K2Ta2O3F6 (Pnma): calculated and measured properties

Volume: calculated: r2SCAN 15.8 Å³/atom | measured: 15.89 Å³/atom (diffraction); 15.90 Å³/atom (diffraction)
Density: calculated: r2SCAN 4.87 g/cm³ | measured: 4.79 g/cm³